B2 MgAg | DFT-PBEsol | electron-phonon mass enhancement parameter λ: 0.232 | electron mean free path at 300 K: 25.44 nm
bcc elemental tantalum | PBE+SOC | V/N: 18.3 Å³ per atom [expt.: volume = 18.01 Å³/atom (diffraction)]
Sn1 Ta3 [#223] | PET-MAD-S 1.6 (machine-learned potential) | V/N: 18.4 Å³ per atom [expt.: volume = 18.36 Å³/atom (diffraction)]
IrAg [P-6m2], on the lattice of IrCu | DFT-r2SCAN | phonon-limited resistivity along the c axis at 300 K: 16.36 uOhm cm | electron mean free path at 300 K: 5.086 nm
fluorite-type lanthanum dihydride [#225], under biaxial strain of +1% in the (001) plane | DFT-PBE (remark: without LO-TO splitting) | maximum zone-center phonon frequency (no LO-TO splitting): 937 cm⁻¹
C1 Si3 [#160] | DFT-r2SCAN | density of states N(E) averaged over approximately E_F ± 0.2 eV: 0.154 states/eV per atom | Fermi velocity averaged over the Fermi surface: 6.835 10⁵ m/s
CaAl6 [Pm-3m] | MACE-MPA-0 (machine-learned potential) (remark: without LO-TO splitting) | maximum zone-center phonon frequency (no LO-TO splitting): 438 cm⁻¹
Ag3 Pt1 [#47] | DFT-r2SCAN | density of states N(E) averaged over approximately E_F ± 0.2 eV: 0.309 states/eV per atom | Fermi velocity averaged over the Fermi surface: 8.586 10⁵ m/s | orientationally averaged unscreened plasma frequency: 6.556 eV | ρ_0λ averaged over transport directions: 11.22 10⁻¹⁶ Ω m²